{"formula": "Au4Zn", "sg": "I4/mmm", "xc": "r2SCAN", "atomic volume [Å3/atom]": 16.8}
{"formula": "Hf₄Ru₅Zn", "sg": "P4/mmm, no. 123", "xc": "PET-MAD-S 1.6 (machine-learned potential)", "enthalpy of formation [eV per atom]": -0.72}
{"formula": "MnCo₂Al₃", "sg": "P4/mmm, no. 123", "xc": "PBEsol", "local orbital moment on the most magnetic species [μB]": 0.034, "Poisson's ratio (Voigt–Reuss–Hill average)": 0.244, "polycrystalline P-wave velocity [km/s]": 7.266, "transverse elastic wave velocity in the polycrystal [km/s]": 4.230, "θD from elastic constants [K]": 616.3}
{"formula": "Ti₄SnC₂Se", "sg": "P6̄m2, no. 187", "xc": "PBEsol", "atomic volume [Å3/atom]": 13.8}
{"formula": "In2Ge2O5", "sg": "P-3m1", "xc": "RPA@r²SCAN", "enthalpy of formation [eV per atom]": -1.13}
{"formula": "Cd₂SiGeP₃As", "sg": "P1, no. 1", "xc": "r2SCAN", "atomic volume [Å3/atom]": 22.5}
{"formula": "Zr2IrRu3", "sg": "R-3m", "case": "+1.5% biaxial strain in the (0001) plane, other dimensions held", "xc": "WC", "remark": "doubtful: the average over energy may be far from the value at the Fermi level itself, and can even change the other way", "average DOS within approximately ±0.2 eV of the Fermi level [states/eV per atom]": 1.191}
{"formula": "VAu₇", "sg": "I4/mmm, no. 139", "case": "on the lattice of VPd7", "xc": "PBEsol", "average DOS within approximately ±0.2 eV of the Fermi level [states/eV per atom]": 0.568, "spin polarization ratio near the Fermi energy [%]": 47.55, "largest atomic spin magnetic moment [μB]": 1.854}
{"formula": "AgCd", "sg": "Pm3̄m, no. 221", "xc": "WC", "atomic volume [Å3/atom]": 18.2, "expt.": "volume = 18.46 Å³/atom (diffraction)"}
{"formula": "Sn2Si2CGe3", "sg": "Cmm2", "xc": "PET-OMAD-S (machine-learned potential)", "wavenumber of the lowest-lying optical phonon at the Brillouin zone centre (negative if imaginary) [cm⁻¹]": 60.46}
{"formula": "Zr₃TaSi₄C₈", "sg": "P1, no. 1", "xc": "WC", "remark": "doubtful: it includes the strain energy of another functional's geometry", "enthalpy of formation [eV per atom]": -0.08}
{"formula": "Ru₃Al₄", "sg": "R3̄m, no. 166", "xc": "r2SCAN", "enthalpy of formation [eV per atom]": -0.56}
{"formula": "Ca6Cd2N", "sg": "Fm-3m", "case": "+1% biaxial strain in the (111) plane", "xc": "PBEsol", "atomic volume [Å3/atom]": 28.0}
{"formula": "MgCd3Se2Te2", "sg": "Cmm2", "xc": "PBEsol", "remark": "doubtful", "extinction coefficient k at 589 nm": 0.214}
{"formula": "Mg₃VIr₄", "sg": "R3̄m, no. 166", "xc": "r2SCAN", "atomic volume [Å3/atom]": 14.3}
{"formula": "Nb₂Mo₂CN₃", "sg": "P3m1, no. 156", "case": "at 4.5 GPa", "xc": "r2SCAN", "computed bandgap energy [eV]": 0.00}
{"formula": "CoTeCl", "sg": "C2/m, no. 12", "xc": "r²SCAN+rVV10", "ρ_calc [g/cc]": 5.727, "mean NN distance [Å]": 2.397, "a-axis length [Å]": 13.09, "lattice parameter b [Å]": 3.502, "lattice parameter c [Å]": 6.284, "lattice parameter β (conventional cell) [°]": 116.7}
{"formula": "Tl2TeS4", "sg": "C2/m", "xc": "rev-vdW-DF2", "wavenumber of the lowest-lying optical phonon at the Brillouin zone centre (negative if imaginary) [cm⁻¹]": -75.94}
{"formula": "Li₃POSe₃", "sg": "Cm, no. 8", "xc": "r2SCAN", "average distance from the Li site to the atoms in its nearest-neighbour shell [Å]": 2.524}
{"formula": "PdNi₃GeSi₃", "sg": "R3, no. 146", "case": "-1% uniaxial strain along [11-20]", "xc": "PBEsol", "atomic volume [Å3/atom]": 12.3}
{"formula": "LaAg₂BiS₄", "sg": "P2/m, no. 10", "xc": "HSE06", "computed bandgap energy [eV]": 1.34}
{"formula": "ErAuZn₄", "sg": "F4̄3m, no. 216", "xc": "r2SCAN", "average DOS within approximately ±0.2 eV of the Fermi level [states/eV per atom]": 1.221, "spin polarization ratio near the Fermi energy [%]": -65.95, "largest atomic spin magnetic moment [μB]": 2.736}
{"formula": "KNaAl2Ge2", "sg": "P4mm", "case": "at 6 GPa", "xc": "PBEsol", "volume change [%]": -13.24}
{"formula": "AuPd₂InSn₄", "sg": "P3̄m1, no. 164", "xc": "HSE06", "atomic volume [Å3/atom]": 22.6}